{"formula": "CsLi2(OH)3", "sg": "P21/m", "xc": "DFT-r2SCAN", "gap slope with pressure [meV/GPa]": 241, "computed gap slope with log volume [eV]": -6.18, "computed least direct gap slope with log volume [eV]": -6.18, "hydrostatic bulk modulus [GPa]": 25.6}
{"formula": "dipotassium terephthalate", "sg": "P2_1/c, no. 14", "xc": "r²SCAN+rVV10", "gap slope with pressure [meV/GPa]": -32.7, "computed gap slope with log volume [eV]": 0.69, "computed least direct gap slope with log volume [eV]": 0.60, "hydrostatic bulk modulus [GPa]": 21.2}
{"formula": "CuMg30MnO32", "sg": "P4/mmm, no. 123", "xc": "r²SCAN+U", "gap slope with pressure [meV/GPa]": -6.3, "computed gap slope with log volume [eV]": 1.05, "log moment slope with log volume": 0.21, "hydrostatic bulk modulus [GPa]": 167}
{"formula": "Na7Fe3O8", "sg": "P-1, no. 2", "xc": "r²SCAN+U", "gap slope with pressure [meV/GPa]": 32.6, "computed gap slope with log volume [eV]": -1.90, "computed least direct gap slope with log volume [eV]": -1.90, "log moment slope with log volume": 0.03, "hydrostatic bulk modulus [GPa]": 58.0}
{"formula": "tetragonal gadolinium molybdate", "xc": "DFT-r2SCAN", "gap slope with pressure [meV/GPa]": 12.2, "computed gap slope with log volume [eV]": -0.76, "computed least direct gap slope with log volume [eV]": -0.67, "log moment slope with log volume": 0.01, "hydrostatic bulk modulus [GPa]": 62.4}
{"formula": "TaSbF10", "sg": "P-1, no. 2", "xc": "r²SCAN+rVV10", "gap slope with pressure [meV/GPa]": -50.0, "computed gap slope with log volume [eV]": 0.79, "computed least direct gap slope with log volume [eV]": 0.82, "hydrostatic bulk modulus [GPa]": 15.8}
{"formula": "KAuC2", "sg": "P4/mmm, no. 123", "xc": "DFT-r2SCAN", "gap slope with pressure [meV/GPa]": -68.1, "computed gap slope with log volume [eV]": 1.47, "computed least direct gap slope with log volume [eV]": 0.77, "hydrostatic bulk modulus [GPa]": 21.5}
{"formula": "MnPtHfO6", "sg": "P42nm", "xc": "r²SCAN+U", "gap slope with pressure [meV/GPa]": 22.2, "computed gap slope with log volume [eV]": -5.24, "computed least direct gap slope with log volume [eV]": -5.24, "log moment slope with log volume": 0.71, "hydrostatic bulk modulus [GPa]": 236}
{"formula": "Ba2GdInSe5", "sg": "Cmc21", "xc": "r²SCAN+rVV10", "gap slope with pressure [meV/GPa]": -16.7, "computed gap slope with log volume [eV]": 0.66, "computed least direct gap slope with log volume [eV]": 0.66, "log moment slope with log volume": 0.01, "hydrostatic bulk modulus [GPa]": 39.4}
{"formula": "Ba2PtSe", "sg": "R-3m, no. 166", "xc": "r²SCAN+rVV10", "gap slope with pressure [meV/GPa]": -14.6, "computed gap slope with log volume [eV]": 0.61, "computed least direct gap slope with log volume [eV]": 0.60, "hydrostatic bulk modulus [GPa]": 41.4}
{"formula": "KSrCuH4", "sg": "P2_1/m, no. 11", "xc": "DFT-r2SCAN", "gap slope with pressure [meV/GPa]": -14.9, "computed gap slope with log volume [eV]": 0.32, "computed least direct gap slope with log volume [eV]": -0.36, "hydrostatic bulk modulus [GPa]": 21.8}
{"formula": "C6H4N6O8Pb3", "sg": "C2/c, no. 15", "xc": "r²SCAN+rVV10", "gap slope with pressure [meV/GPa]": -96.1, "computed gap slope with log volume [eV]": 3.08, "computed least direct gap slope with log volume [eV]": 3.08, "hydrostatic bulk modulus [GPa]": 32.1}
{"formula": "BaSr(SeO3)2", "sg": "R-3, no. 148", "xc": "DFT-r2SCAN", "gap slope with pressure [meV/GPa]": 6.5, "computed gap slope with log volume [eV]": -0.28, "computed least direct gap slope with log volume [eV]": -1.12, "hydrostatic bulk modulus [GPa]": 43.1}
{"formula": "lanthanum oxytelluride", "sg": "I4/mmm, no. 139", "xc": "DFT-r2SCAN", "gap slope with pressure [meV/GPa]": 21.6, "computed gap slope with log volume [eV]": -1.54, "computed least direct gap slope with log volume [eV]": -0.51, "hydrostatic bulk modulus [GPa]": 71.1}
{"formula": "AgCuAl2Se4", "sg": "I-42m, no. 121", "xc": "DFT-r2SCAN", "gap slope with pressure [meV/GPa]": 63.4, "computed gap slope with log volume [eV]": -4.21, "computed least direct gap slope with log volume [eV]": -4.21, "hydrostatic bulk modulus [GPa]": 66.4}
{"formula": "Ca4HfN4", "sg": "P-1", "xc": "DFT-r2SCAN", "gap slope with pressure [meV/GPa]": 25.7, "computed gap slope with log volume [eV]": -2.41, "computed least direct gap slope with log volume [eV]": -1.99, "hydrostatic bulk modulus [GPa]": 94.0}
{"formula": "Cd(CH4N2S)2(SCN)2·2H2O", "sg": "P-1, no. 2", "xc": "r²SCAN+rVV10", "gap slope with pressure [meV/GPa]": -76.8, "computed gap slope with log volume [eV]": 1.30, "computed least direct gap slope with log volume [eV]": 0.40, "hydrostatic bulk modulus [GPa]": 17.0}
{"formula": "CuMg2AlSe4", "sg": "I-42m", "xc": "DFT-r2SCAN", "gap slope with pressure [meV/GPa]": 86.2, "computed gap slope with log volume [eV]": -5.04, "computed least direct gap slope with log volume [eV]": -5.04, "hydrostatic bulk modulus [GPa]": 58.4}
{"formula": "W2O3(PO4)2", "sg": "P21/m", "xc": "DFT-r2SCAN", "gap slope with pressure [meV/GPa]": 13.7, "computed gap slope with log volume [eV]": -0.70, "computed least direct gap slope with log volume [eV]": -0.81, "hydrostatic bulk modulus [GPa]": 51.3}
{"formula": "NiV(PO4)2", "sg": "P2_1/m, no. 11", "xc": "r²SCAN+U", "gap slope with pressure [meV/GPa]": 10.9, "computed gap slope with log volume [eV]": -0.77, "computed least direct gap slope with log volume [eV]": -0.45, "log moment slope with log volume": 0.04, "hydrostatic bulk modulus [GPa]": 70.3}
{"formula": "C10H22N4O10", "sg": "C2, no. 5", "xc": "r²SCAN+rVV10", "gap slope with pressure [meV/GPa]": -14.4, "computed gap slope with log volume [eV]": 0.43, "computed least direct gap slope with log volume [eV]": 0.21, "hydrostatic bulk modulus [GPa]": 29.9}
{"formula": "BiCuZrS4", "sg": "Imma, no. 74", "xc": "DFT-r2SCAN", "gap slope with pressure [meV/GPa]": -45.5, "computed gap slope with log volume [eV]": 3.20, "computed least direct gap slope with log volume [eV]": 3.41, "hydrostatic bulk modulus [GPa]": 70.3}
{"formula": "C2H6N4NaO4P", "sg": "C2/c", "xc": "r²SCAN+rVV10", "gap slope with pressure [meV/GPa]": -84.3, "computed gap slope with log volume [eV]": 1.96, "computed least direct gap slope with log volume [eV]": 1.80, "hydrostatic bulk modulus [GPa]": 23.3}
{"formula": "potassium cadmium trichloride", "sg": "Pnma, no. 62", "xc": "r²SCAN+rVV10", "gap slope with pressure [meV/GPa]": 38.9, "computed gap slope with log volume [eV]": -1.05, "computed least direct gap slope with log volume [eV]": -1.45, "hydrostatic bulk modulus [GPa]": 26.9}
{"formula": "lithium perrhenate", "sg": "P-1, no. 2", "xc": "DFT-r2SCAN", "gap slope with pressure [meV/GPa]": -11.4, "computed gap slope with log volume [eV]": 0.32, "computed least direct gap slope with log volume [eV]": 0.30, "hydrostatic bulk modulus [GPa]": 28.0}
{"formula": "CaSn2Te3", "sg": "P-3m1, no. 164", "xc": "r²SCAN+rVV10", "gap slope with pressure [meV/GPa]": -42.7, "computed gap slope with log volume [eV]": 1.90, "computed least direct gap slope with log volume [eV]": 1.90, "hydrostatic bulk modulus [GPa]": 44.5}
{"formula": "Cs2AgZn(SCN)5", "sg": "Pmn2_1, no. 31", "xc": "DFT-r2SCAN", "gap slope with pressure [meV/GPa]": -231, "computed gap slope with log volume [eV]": 2.73, "computed least direct gap slope with log volume [eV]": 2.77, "hydrostatic bulk modulus [GPa]": 11.8}
{"formula": "Sr3CoIrO6", "sg": "C2/c, no. 15", "xc": "r²SCAN+U", "gap slope with pressure [meV/GPa]": 2.8, "computed gap slope with log volume [eV]": -0.33, "computed least direct gap slope with log volume [eV]": -0.25, "log moment slope with log volume": 0.00, "hydrostatic bulk modulus [GPa]": 118}
{"formula": "zinc(II) oxide", "sg": "R3m, no. 160", "xc": "DFT-r2SCAN", "gap slope with pressure [meV/GPa]": 9.8, "computed gap slope with log volume [eV]": -1.47, "computed least direct gap slope with log volume [eV]": -1.47, "hydrostatic bulk modulus [GPa]": 150, "experiment": "ZnO (wurtzite, P63mc): pressure slope of the gap = 23.6 meV/GPa (powder, A-exciton ground state, micron-size particles, optical absorption), bulk modulus = 142.6 GPa (x-ray diffraction under pressure)"}
{"formula": "barium oxalate", "sg": "P-1, no. 2", "xc": "DFT-r2SCAN", "gap slope with pressure [meV/GPa]": -91.9, "computed gap slope with log volume [eV]": 2.94, "hydrostatic bulk modulus [GPa]": 32.0}
{"formula": "SrAl2TiO6", "sg": "C2/c, no. 15", "xc": "DFT-r2SCAN", "gap slope with pressure [meV/GPa]": 17.8, "computed gap slope with log volume [eV]": -1.94, "computed least direct gap slope with log volume [eV]": -2.45, "hydrostatic bulk modulus [GPa]": 109}
{"formula": "MgZnF4", "sg": "Pnc2, no. 30", "xc": "DFT-r2SCAN", "gap slope with pressure [meV/GPa]": 22.7, "computed gap slope with log volume [eV]": -2.40, "computed least direct gap slope with log volume [eV]": -2.31, "hydrostatic bulk modulus [GPa]": 106}